Simulation summary

Task: estimate the r2SCAN meta-GGA result for the (0001) Ir<sub>3</sub>Sc<sub>4</sub> surface (R-3m).
Answer: E<sub>surf</sub> 1.14 J m⁻²

Task: estimate the r2SCAN meta-GGA result for Lu<sub>2</sub>CaO<sub>4</sub> (Pnma).
Answer: average volume per atom 13.1 Å3/atom
Measurements on it find a volume of 13.29 Å³/atom (diffraction).

Task: estimate the r2SCAN meta-GGA result for LaRhHg (P-62m).
Answer: G 17 GPa and E 47.6 GPa

Task: estimate the r²SCAN+rVV10 result for C<sub>6</sub>H<sub>6</sub>O<sub>8</sub>N<sub>4</sub> (P2<sub>1</sub>/c).
Answer: average volume per atom 9.4 Å3/atom

Task: estimate the PBEsol+DMFT at 600 K with a fixed double counting, paramagnetic result for Fe<sub>6</sub>Si<sub>2</sub>B (P-62m).
Answer: energy gap from paramagnetic DMFT 0.0 eV, largest instantaneous local magnetic moment along one axis from DMFT 2.15 μB and largest long-lived local moment along one axis in paramagnetic DMFT 1.54 μB

Q: What does r²SCAN0 give for AgGaTe2 (I-42d)?
A: The ΔH<sub>f</sub> is -0.45 eV per atom.
When AgGaTe2 (I-42d) is measured, the formation enthalpy is -140.2 kJ/mol.

Task: estimate the r2SCAN meta-GGA result for SrAsF<sub>5</sub> (Pbcm).
Answer: average volume per atom 14.8 Å3/atom

Q: What does r2SCAN meta-GGA give for the (001) Zn<sub>2</sub>CdMgTe<sub>4</sub> surface (I-42m)?
A: The E<sub>surf</sub> is 0.37 J m⁻².

Q: What does r2SCAN meta-GGA give for the (0001) Al<sub>2</sub>PbSb<sub>2</sub>O<sub>7</sub> surface (R32)?
A: The E<sub>surf</sub> is 0.39 J m⁻².

Task: estimate the r2SCAN meta-GGA result for the (102) Fe<sub>5</sub>ZrSi<sub>3</sub> surface (P2<sub>1</sub>/m).
Answer: E<sub>surf</sub> 2.16 J m⁻²

Q: What does r²SCAN+rVV10 give for cubic Al<sub>2</sub>Sr<sub>3</sub>O<sub>6</sub>?
A: The G is 55 GPa and the E is 141 GPa.

Q: What does G₀W₀@r²SCAN give for Li<sub>2</sub>B<sub>2</sub>Se<sub>5</sub> (C2/c)?
A: The offset of the lowest direct bandgap above the fundamental bandgap in one-shot GW before excitonic corrections is 0.21 eV.

Q: What does r2SCAN meta-GGA give for AlCuSeS (I2<sub>1</sub>2<sub>1</sub>2<sub>1</sub>)?
A: The computed energy gap is 1.82 eV.

Task: estimate the r2SCAN meta-GGA result for Ag<sub>2</sub>AsSe<sub>3</sub> (Imm2).
Answer: average volume per atom 25.8 Å3/atom

Task: estimate the r2SCAN meta-GGA result for the (11-20) surface of Mn6Si2B (P-62m).
Answer: E<sub>surf</sub> 1.94 J m⁻²

Task: estimate the diffusion Monte Carlo on cohesion (with LDA's fixed nodes, against r²SCAN) result for Li<sub>9</sub>NS<sub>3</sub> (Pm-3m).
Answer: diffusion Monte Carlo correction to the cohesive energy 0.00 eV per atom

Q: What does HSE06 hybrid DFT give for FeMgAgF<sub>6</sub> (P-31c)?
A: The computed energy gap is 3.79 eV.

Q: What does r2SCAN meta-GGA give for Sc<sub>5</sub>Li<sub>3</sub>S<sub>8</sub> (R-3m)?
A: The ΔH<sub>f</sub> is -2.06 eV per atom.

Q: What does AMSET in r²SCAN with spin-orbit coupling give for TiGeO4 (I41md) (temperature: 300, carriers: electrons, doping: 19)?
A: The μ<sub>e</sub> (AMSET, 300 K) is 24 cm²/Vs, the AMSET thermopower at n = 10¹⁹ cm⁻³ and T = 300 K is -281 μV/K and the peak n-type thermoelectric power factor S²σ at 300 K from AMSET is 6.9 μW/(cm K²).

Task: estimate the r2SCAN meta-GGA result for the (132) Tc<sub>2</sub>MoV<sub>8</sub> surface (C2/m).
Answer: work function 4.03 eV

Task: estimate the HSE06 hybrid DFT result for Zn<sub>2</sub>CuCa<sub>2</sub>P<sub>3</sub> (P6<sub>3</sub>/mmc).
Answer: computed smallest direct gap 1.29 eV

Q: What does r²SCAN+rVV10 give for Si<sub>3</sub>As<sub>4</sub> (P-43m)?
A: The net magnetic moment μ is 0.00 Bohr magnetons per atom.

Q: What does r2SCAN meta-GGA give for NdRhIn2 (#63)?
A: The density is 8.77 g/cm3, the decomposition energy (negative if stable) is -25 meV atom⁻¹ and the N(E<sub>F</sub>) is 0.53 per eV per atom.

Q: What does r2SCAN meta-GGA give for Hf<sub>5</sub>Te<sub>4</sub> (I4/m)?
A: The G is 37 GPa and the E is 98 GPa.

Task: estimate the r2SCAN meta-GGA result for the (10-10) Ni<sub>3</sub>Si surface (P6<sub>3</sub>/mmc) (no spin).
Answer: work function 4.71 eV

Q: What does derived from G₀W₀@HSE06 give for Ge<sub>2</sub>Se<sub>3</sub> (P2<sub>1</sub>/c) (start: HSE06)?
A: The E<sub>g</sub>(G0W0) − E<sub>g</sub>(HSE06) is 0.33 eV.

Task: estimate the r²SCAN+U result for monoclinic MoGd<sub>2</sub>O<sub>6</sub>.
Answer: bulk elastic modulus 120 GPa

Task: estimate the r²SCAN+rVV10 result for Si<sub>3</sub>Te<sub>2</sub>Se (P-3m1).
Answer: net magnetic moment μ 0.00 Bohr magnetons per atom

Task: estimate the spin-polarised G₀W₀@HSE06 result for Ni<sub>2</sub>CdO<sub>4</sub> (I4<sub>1</sub>/amd).
Answer: energy of the lowest unoccupied d state relative to the CBM (G0W0 on HSE06) 0.00 eV

Task: estimate the r2SCAN meta-GGA result for the (11-20) surface of Li6CuGa2 (R-3m).
Answer: E<sub>surf</sub> 0.77 J m⁻²

Q: What does r²SCAN+rVV10 give for SnHg<sub>2</sub>SiAs<sub>4</sub> (I-4)?
A: The bulk elastic modulus is 64 GPa.

Q: What does r2SCAN meta-GGA give for the (111) surface of Hf2TcZn (Fm-3m)?
A: The E<sub>surf</sub> is 2.07 J m⁻².